Calculated properties

formula, space group, system, theory, result, lab value
chalcopyrite magnesium silicon arsenide, -, external pressure of 2 GPa, r²SCAN+D3(BJ)-ATM, calculated smallest direct gap 1.402 eV, MgSiAs2 (I-42d) at ambient pressure: optical gap 1.83 eV (at an unstated temperature)
GaAlAsSb, Pmm2, at 1.5 GPa, r²SCAN50, calculated smallest direct gap 3.130 eV, -
BiGaF₆, R3̄, -0.5% equibiaxial strain in (112̄0), HSE06, "calculated smallest direct gap 6.642 eV; energy relative to the unstrained cell 0.191 meV/atom; mean in-plane stress, positive in tension -0.311 GPa", -
GaAl₃P₃Sb, Amm2, -, r²SCAN+SOC, calculated smallest direct gap 0.795 eV, -
ordered CdS₀.₂₅Se₀.₇₅, Cm, -, evGW0@r²SCAN, calculated smallest direct gap 1.760 eV, -
ordered InAs₀.₈Sb₀.₂, I4̄, "[001], [110] shear strain component = +1.2%", HSE06, calculated smallest direct gap 0.282 eV; energy relative to the unstrained cell 0.572 meV/atom; shear stress 0.513 GPa, -
Zn₂ZrO₄, C2/m, -, PBEsol+U, calculated smallest direct gap 2.990 eV, -
Sr₂SiF₈, C2/m, -, HSE06, calculated smallest direct gap 8.927 eV, -
zinc-blende Si₀.₅Ge₀.₅, -, "[001], [110] shear strain component = +3.6%", r²SCANh, calculated smallest direct gap 2.363 eV; energy relative to the unstrained cell 6.768 meV/atom; shear stress 2.859 GPa, -
HgCdZn2Se4, Pmm2, -, TASK, calculated smallest direct gap 1.503 eV, -
NaRhTe₂, P3̄m1, -, GW (G₀W₀@r²SCAN), calculated smallest direct gap 1.068 eV, -
LaTlSe₂, R3̄m, at the lattice parameters of SmTlSe₂, PBEsol, calculated smallest direct gap 1.779 eV, -